Within HSE06, IrN2 [P21/c] (-1.5% biaxial strain in the (100) plane) is found to have a calculated energy band gap of 1.11 eV.

Within HSE06, stannite Cu2ZnGeS4 [I-42m] (+3% strain applied along the [001] axis) is found to have a calculated energy band gap of 1.78 eV. Experiment gives unstrained Cu2ZnGeS4 (stannite, I-42m) a band gap of 2.25 eV (300 K, direct).

Within GW (G₀W₀@PBEsol), ScPd2Sb [Fm-3m] is found to have a calculated energy band gap of 0.00 eV.

Sr2Pd3ZnGe4 [P-4m2] was studied in MS1, where its calculated energy band gap equals 0.00 eV.

CrGeF4 [C2/c] (at 3 GPa) was studied in PBEsol+DMFT, where its calculated energy band gap equals 3.60 eV.

Within PBEsol, BaYAlO4 [I4mm] (same cell size and shape as BaLaAlO4) is found to have a calculated energy band gap of 3.28 eV.

Within PBEsol, La3NbO7 [Cmcm] (sheared by +3.6% between the [001] and [100] axes) is found to have a calculated energy band gap of 2.87 eV. As measured, unstrained La3NbO7 (phase not stated) has a band gap of 3.9 eV (powder).

In6N2P3Sb [Pm] (+1% biaxial strain in the (010) plane, other dimensions held) was studied in HSE06, where its calculated energy band gap equals 0.00 eV.

Ti6MoSb2 [P-62m] was studied in PBEsol, where its calculated energy band gap equals 0.00 eV.

Within HSE06, SnTe2 [Pa-3] (under biaxial strain of +3% in the (111) plane, other dimensions fixed) (remark: doubtful) is found to have a calculated energy band gap of 0.39 eV.

Rh5CuAl6 [Cmmm] was studied in r2SCAN+rVV10, where its calculated energy band gap equals 0.00 eV.

Within PBEsol, AlB3As4 [R3m] (same cell size and shape as AlB3P4) is found to have a calculated energy band gap of 0.00 eV.

ZrNb2Ti3Ge2Si [Amm2] was studied in LDA, where its calculated energy band gap equals 0.00 eV.

CsRbAg2Br6 [P4/mmm] (P4/mmm ordering, 33% unlike pairs) was studied in HSE06, where its calculated energy band gap equals 0.00 eV.

Ga2AlN2P [P3m1] was studied in M06-SX, where its calculated energy band gap equals 0.00 eV.

Within PBEsol+DMFT, Ti5Mo3 [P4/mmm] is found to have a calculated energy band gap of 0.00 eV. Experiment gives Ti0.625Mo0.375 (alloy, bcc, Im-3m) a band gap of 0 eV (a metal, no gap).

Pb3Sn2S2Te3 [R3m] was studied in HSE06, where its calculated energy band gap equals 0.60 eV.

Pd2CuSn4 [R-3m] (biaxially strained by +1% in the (11-20) plane) was studied in r2SCAN+SOC, where its calculated energy band gap equals 0.00 eV.

FeAlO4 [P21/c] (on the lattice of RuAlO4) was studied in HSE06, where its calculated energy band gap equals 0.00 eV.

Within DSH, Na2LiAu3C6 [R32] is found to have a calculated energy band gap of 3.82 eV.

sulvanite-type Cu3TaS4 was studied in DD-r2SCANH, where its calculated energy band gap equals 3.13 eV. As measured, it has a band gap of 2.75 eV (powder, optical measurement).

CaAg2PbSSe3 [P1] (at 1.5 GPa) was studied in PBEsol, where its calculated energy band gap equals 0.00 eV.

AlSF [Amm2] was studied in HSE06+D3, where its calculated energy band gap equals 4.00 eV.

Within HSE06+D3, C14H14Cl2N2OCd [P-1] is found to have a calculated energy band gap of 2.88 eV.